Calculated properties

Task: estimate the GGA-PBEsol result for elemental sodium (Na) (space group Im-3m, #229) (ε_biax = +1% in the (110) plane, all other strains zero).
Answer: electron-phonon coupling strength λ 0.194 and electron mean free path (EMFP) at 300 K 35.86 nm
As measured, unstrained Na (Im-3m) has an electron–phonon coupling constant of 0.16 (recommended thermodynamic lambda).

Task: estimate the GGA-PBEsol result for L12 Pt3In (space group Pm-3m).
Answer: electron-phonon coupling strength λ 0.395 and electron mean free path (EMFP) at 300 K 5.747 nm

Q: What does GGA-PBEsol give for fluorite-type NbH2 (space group Fm-3m)?
A: The electron-phonon coupling strength λ is 0.394 and the electron mean free path (EMFP) at 300 K is 7.585 nm.

Task: estimate the GGA-PBEsol result for B2 RhAl (space group Pm-3m).
Answer: electron-phonon coupling strength λ 0.117 and electron mean free path (EMFP) at 300 K 55.91 nm

Task: estimate the GGA-PBEsol result for alpha-zirconium (space group P6_3/mmc, #194) (at 6 gigapascals) (remark: doubtful).
Answer: electron-phonon coupling strength λ 0.799
In the lab, Zr (hcp, P63/mmc) at ambient pressure shows an electron–phonon coupling constant of 0.41.

Task: estimate the GGA-PBEsol result for hafnium disilicide (HfSi2) (space group Fddd, #70).
Answer: electron-phonon coupling strength λ 0.338 and electron mean free path (EMFP) at 300 K 12.07 nm

Q: What does r²SCAN give for rock salt zirconium(III) nitride?
A: The electron-phonon coupling strength λ is 0.856 and the electron mean free path (EMFP) at 300 K is 4.724 nm.
In the lab, ZrN (Fm-3m) shows an electron–phonon coupling constant of 0.627 (by McMillan's formula from the critical temperature).

Task: estimate the r²SCAN result for rock salt hafnium(III) nitride (at 3 gigapascals).
Answer: electron-phonon coupling strength λ 0.938 and electron mean free path (EMFP) at 300 K 4.545 nm

Task: estimate the GGA-PBEsol result for CsCl-type IrAl (at 2 gigapascals).
Answer: electron-phonon coupling strength λ 0.100 and electron mean free path (EMFP) at 300 K 115.0 nm

Q: What does r²SCAN give for Mg2Cd intermetallic (space group Fm-3m, #225)?
A: The electron-phonon coupling strength λ is 0.351 and the electron mean free path (EMFP) at 300 K is 16.25 nm.

Task: estimate the GGA-PBEsol result for rock salt scandium monoselenide (space group Fm-3m, #225) ([110] axis strained uniaxially by -0.75%) (remark: doubtful).
Answer: electron-phonon coupling strength λ 1.068 and electron mean free path (EMFP) at 300 K 2.094 nm

Q: What does GGA-PBEsol give for Pd (space group Fm-3m) (at 5 GPa)?
A: The electron-phonon coupling strength λ is 0.329 and the electron mean free path (EMFP) at 300 K is 8.115 nm.

Q: What does GGA-PBEsol give for rock-salt ZrC (space group Fm-3m)?
A: The electron-phonon coupling strength λ is 0.172 and the electron mean free path (EMFP) at 300 K is 22.18 nm.

Q: What does GGA-PBEsol give for B2 RuTi (space group Pm-3m)?
A: The electron-phonon coupling strength λ is 0.140 and the electron mean free path (EMFP) at 300 K is 34.05 nm.

Q: What does r²SCAN give for TaNb intermetallic (space group Pm-3m, #221) (in the TaMo lattice)?
A: The electron-phonon coupling strength λ is 1.100 and the electron mean free path (EMFP) at 300 K is 3.534 nm.
As measured, unstrained TaNb (alloy, Im-3m) has an electron–phonon coupling constant of 0.708 (by McMillan's formula).

Task: estimate the GGA-PBEsol result for body-centered cubic molybdenum (shear strain of +3% between the [110] and [001] directions).
Answer: electron-phonon coupling strength λ 0.432 and electron mean free path (EMFP) at 300 K 12.62 nm
In experiments on unstrained Mo (bcc, Im-3m), the electron–phonon coupling constant is 0.41 (by McMillan's formula, from McMillan equation with mu* = 0.13).

Q: What does r²SCAN give for B2 AuZn (at 10 gigapascals)?
A: The electron-phonon coupling strength λ is 0.456 and the electron mean free path (EMFP) at 300 K is 14.56 nm.

Q: What does GGA-PBEsol give for NbAgCuAl intermetallic (space group P4mm, #99) (remark: doubtful)?
A: The electron-phonon coupling strength λ is 0.189.

Task: estimate the GGA-PBEsol result for rhombohedral elemental antimony (ε_biax = +2% in the (10-10) plane, all other strains zero) (remark: doubtful).
Answer: electron-phonon coupling strength λ 0.155 and electron mean free path (EMFP) at 300 K 29.32 nm

Q: What does GGA-PBEsol give for B20 PtAl (space group P2_13, #198) (at 6 gigapascals)?
A: The electron-phonon coupling strength λ is 0.146 and the electron mean free path (EMFP) at 300 K is 19.78 nm.

Q: What does GGA-PBEsol give for the tungsten tantalum carbide WTaC2 (space group Imm2, #44) (in the WMoC2 lattice)?
A: The electron-phonon coupling strength λ is 0.580 and the electron mean free path (EMFP) at 300 K is 4.303 nm.

Q: What does r²SCAN give for C15 ZrMo2 (space group Fd-3m) (at 5 GPa)?
A: The electron-phonon coupling strength λ is 0.292 and the electron mean free path (EMFP) at 300 K is 10.09 nm.

Task: estimate the GGA-PBEsol result for TiMo intermetallic (space group Cmmm, #65).
Answer: electron-phonon coupling strength λ 0.769 and electron mean free path (EMFP) at 300 K 3.716 nm

Task: estimate the GGA-PBEsol result for fluorite-type PtIn2 (remark: doubtful).
Answer: electron-phonon coupling strength λ 0.322

Task: estimate the GGA-PBEsol result for TaWTiRu intermetallic (space group F-43m, #216) (in the TaWMoRu lattice).
Answer: electron-phonon coupling strength λ 0.243 and electron mean free path (EMFP) at 300 K 13.68 nm

Q: What does r²SCAN give for C15 LuAl2?
A: The electron-phonon coupling strength λ is 0.354 and the electron mean free path (EMFP) at 300 K is 7.869 nm.

Q: What does GGA-PBEsol give for fluorite-type PtGa2 (space group Fm-3m) (-3% biaxial strain in the (110) plane)?
A: The electron-phonon coupling strength λ is 0.735 and the electron mean free path (EMFP) at 300 K is 7.063 nm.

Task: estimate the GGA-PBEsol result for rock salt scandium monophosphide (space group Fm-3m, #225) (at 4 gigapascals).
Answer: electron-phonon coupling strength λ 0.115 and electron mean free path (EMFP) at 300 K 32.81 nm

Task: estimate the r²SCAN result for fluorite-type lutetium dihydride.
Answer: electron-phonon coupling strength λ 0.333 and electron mean free path (EMFP) at 300 K 10.07 nm

Q: What does GGA-PBEsol give for TiW3 intermetallic (space group Cmmm, #65)?
A: The electron-phonon coupling strength λ is 0.404 and the electron mean free path (EMFP) at 300 K is 10.27 nm.

Q: What does r²SCAN give for NaCl-type gallium monotelluride?
A: The electron-phonon coupling strength λ is 0.766 and the electron mean free path (EMFP) at 300 K is 6.397 nm.

Task: estimate the GGA-PBEsol result for fluorite-type CuAl2 (space group Fm-3m).
Answer: electron-phonon coupling strength λ 0.253 and electron mean free path (EMFP) at 300 K 24.71 nm